Computed values

Task: estimate the r2SCAN+D3(BJ) result for a cadmium-on-antimony substitution (Cd_Sb) (site 3 of 3) in BiSb3SeTe5 (space group Cm) (1 in 9).
Answer: lattice constant a 7.344 Å, lattice constant b 4.261 Å, lattice constant c 20.50 Å, mean distance from the doped site to its 6 nearest neighbours 3.050 Å and change in volume per atom -1.365 %

Q: What does PBE give for Al substituting for Cd in CdPbSeTe (space group R3m) (25% Al)?
A: The lattice constant a is 4.304 Å, the lattice constant c is 21.59 Å, the mean distance from the doped site to its 6 nearest neighbours is 2.860 Å and the change in volume per atom is -1.353 %.

Q: What does r2SCAN give for a lanthanum-on-scandium substitution (La_Sc) in double perovskite Ba2NbO6Sc (space group Fm-3m) (1 in 4)?
A: The lattice constant a is 8.359 Å, the mean distance from the doped site to its 6 nearest neighbours is 2.297 Å and the change in volume per atom is 4.236 %.

Q: What does r2SCAN give for a nitrogen-on-oxygen substitution (N_O) (6-fold site) in O6SnSr2Zr (space group I4/m) (16.7% N)?
A: The lattice constant a is 5.768 Å, the lattice constant c is 8.380 Å, the mean distance from the doped site to its 2 nearest neighbours is 2.118 Å and the change in volume per atom is 2.161 %.

Q: What does PBE give for a 2D sheet of BP?
A: The lattice constant a is 3.216 Å and the height between the outermost atoms is 0.000 Å.

Q: What does r2SCAN give for Al substituting for Si in Ge7Si (space group P3m1) (1 in 4)?
A: The lattice constant a is 3.984 Å, the lattice constant c is 13.12 Å, the mean distance from the doped site to its 4 nearest neighbours is 2.449 Å and the change in volume per atom is 0.669 %.

Task: estimate the PBE result for ordered Zr0.25Ti0.75N (space group C2/m).
Answer: lattice constant a 10.17 Å, lattice constant b 3.071 Å, lattice constant c 5.340 Å, density 5.881 g/cm³, mean distance to the nearest neighbour 2.116 Å and β of the conventional cell 99.96 °

Q: What does PBEsol give for N substituting for O in PtCoO2 (space group R-3m) (7.14% N)?
A: The lattice constant a is 2.799 Å, the lattice constant c is 17.79 Å, the mean distance from the doped site to its 4 nearest neighbours is 1.864 Å and the change in volume per atom is -0.239 %.

Task: estimate the PBE result for cubic perovskite CdCl3Rb.
Answer: lattice constant a 5.269 Å, density 3.453 g/cm³, mean distance to the nearest neighbour 2.853 Å and mean distance from Rb to its 12 nearest neighbours 3.726 Å

Q: What does PBEsol give for D0a Ni3Ta?
A: The lattice constant a is 4.193 Å, the lattice constant b is 5.046 Å, the lattice constant c is 4.493 Å, the density is 12.47 g/cm³, the mean distance to the nearest neighbour is 2.498 Å and the shortest distance between two atoms is 2.489 Å.
Experiment gives it a = 4.24, b = 5.1, c = 4.52 Å (diffraction, on the paper's own axes).

Task: estimate the PBE result for In substituting for Ge (site 6 of 13) in SnGe13Si2 (space group P3m1) (7.69% In).
Answer: lattice constant a 4.081 Å, lattice constant c 27.45 Å, mean distance from the doped site to its 4 nearest neighbours 2.682 Å and change in volume per atom 2.710 %

Task: estimate the r2SCAN result for a cobalt-on-copper substitution (Co_Cu) in CrCuSe2 (space group R3m) (14.3% Co).
Answer: lattice constant a 3.729 Å, lattice constant c 19.04 Å, mean distance from the doped site to its 5 nearest neighbours 2.455 Å and change in volume per atom 0.052 %

Task: estimate the PBE result for Bi substituting for Ta in TaTe4 (space group C2/c) (1 in 6).
Answer: lattice constant a 9.392 Å, lattice constant b 9.426 Å, lattice constant c 7.164 Å, mean distance from the doped site to its 8 nearest neighbours 3.172 Å and change in volume per atom 3.843 %

Q: What does PBEsol give for Fe2PbRu (space group Fm-3m)?
A: The lattice constant a is 6.145 Å, the density is 12.02 g/cm³, the mean distance to the nearest neighbour is 2.661 Å and the shortest distance between two atoms is 2.661 Å.

Task: estimate the PBE result for Cr substituting for Mn in L12 MnPt3 (space group Pm-3m) (1 in 8).
Answer: lattice constant a 3.926 Å, mean distance from the doped site to its 12 nearest neighbours 2.766 Å and change in volume per atom -0.121 %

Task: estimate the PBE result for a nitrogen-on-boron substitution (N_B) (site 1 of 2) in B2NbSc (space group Pmn21) (1 in 16).
Answer: lattice constant a 3.180 Å, lattice constant b 6.432 Å, lattice constant c 4.750 Å, mean distance from the doped site to its 2 nearest neighbours 1.934 Å and change in volume per atom -0.718 %

Q: What does PBE give for Mg substituting for Al (site 1 of 2) in Ga2AlSb3 (space group P3m1) (1 in 6)?
A: The lattice constant a is 4.386 Å, the lattice constant c is 21.78 Å, the mean distance from the doped site to its 4 nearest neighbours is 2.787 Å and the change in volume per atom is 0.663 %.

Task: estimate the PBE result for Pt substituting for Ni (3-fold site) in Fe3Ni20B6 (space group Fm-3m) (1 in 20).
Answer: lattice constant a 10.55 Å, mean distance from the doped site to its 3 nearest neighbours 2.183 Å and change in volume per atom 2.121 %

Task: estimate the r2SCAN result for a gallium-on-silicon substitution (Ga_Si) (site 2 of 3) in C2SiW (space group P3m1) (1 in 12).
Answer: lattice constant a 3.111 Å, lattice constant c 16.65 Å, mean distance from the doped site to its 4 nearest neighbours 2.029 Å and change in volume per atom 0.872 %

Task: estimate the r2SCAN result for a mercury-on-indium substitution (Hg_In) in ordered In0.25Ga0.75As (space group Amm2) (1 in 4).
Answer: lattice constant a 4.058 Å, lattice constant b 8.179 Å, lattice constant c 11.62 Å, mean distance from the doped site to its 4 nearest neighbours 2.581 Å and change in volume per atom -0.229 %

Q: What does r2SCAN give for an antimony-on-palladium substitution (Sb_Pd) in CdLi2Pd (space group Fm-3m) (1 in 8)?
A: The lattice constant a is 6.267 Å, the mean distance from the doped site to its 8 nearest neighbours is 2.766 Å and the change in volume per atom is 3.109 %.

Q: What does PBE give for Ga5P4Sb (space group Imm2)?
A: The lattice constant a is 3.990 Å, the lattice constant b is 19.96 Å, the lattice constant c is 5.631 Å, the density is 4.400 g/cm³, the mean distance to the nearest neighbour is 2.409 Å and the shortest distance between two atoms is 2.379 Å.

Q: What does PBEsol give for Bi substituting for Nb (site 1 of 2) in TaNb4N5 (space group P-6m2) (8.33% Bi)?
A: The lattice constant a is 2.953 Å, the lattice constant c is 14.47 Å, the mean distance from the doped site to its 6 nearest neighbours is 2.423 Å and the change in volume per atom is 2.609 %.

Q: What does LDA give for SnSiO4 (space group P-421m)?
A: The lattice constant a is 4.436 Å and the lattice constant c is 5.913 Å.